Calculated properties

When unstrained ScAlO3 (Pnma) is measured, the volume is 9.30 Å³/atom (283 K, diffraction). We ran rigid-ion Morse (force field) on ScAlO3 perovskite (+3% uniaxial deformation along [001]) and found that its average volume per atom is 9.6 Å³/atom.

When Cl1 Li4 P1 in R-3m ((0001) biaxial strain, ε = -1%) is calculated with GGA-PBEsol, the average volume per atom is 17.7 Å³/atom.

We ran PET-OMAD-S (machine-learned potential) on LiC6 in P6/mmm (-1.5% biaxial strain in the (0001) plane) and found that its strain energy Es is 12.95 meV atom⁻¹ and its mean in-plane stress σ∥ (positive = tensile) is -16.95 GPa.

Experiment gives ZnS (P63mc) a shear modulus of 33.3 GPa (single crystal), a Young's modulus of 87.3 GPa (single crystal), a C11 of 122 GPa (single crystal, ultrasonic), a C12 of 66.3 GPa, a C13 of 50.9 GPa and a C33 of 140 GPa (single crystal, ultrasonic). We ran SevenNet-0 (machine-learned potential) on wurtzite ZnS in P63mc and found that its G_VRH is 30.51 GPa, its modulus of elasticity (Hill average) is 79.89 GPa, its single-crystal elastic constant C11 is 114.7 GPa, its single-crystal elastic constant C12 is 53.75 GPa, its single-crystal elastic constant C13 is 42.86 GPa and its single-crystal elastic constant C33 is 120.0 GPa.

When wurtzite BAs in P63mc (+1.2% biaxial strain in the (0001) plane) is calculated with r2SCAN meta-GGA, the strain energy Es is 4.668 meV atom⁻¹ and the mean in-plane stress σ∥ (positive = tensile) is 4.545 GPa.

We ran GGA-PBEsol on ordered ZnS0.5Se0.5 in R3m (+1.2% uniaxial deformation along [0001]) and found that its static k value is 9.8.

When thulium nickel silicide (Tm2Ni3Si5) in Ibam is calculated with GGA-PBE, the average volume per atom is 14.8 Å³/atom.

We ran r2SCAN meta-GGA on Nb1 S8 Se2 Sn4 in P3m1 and found that its average DOS within approximately ±0.4 eV of the Fermi level is 0.162 states/eV per atom.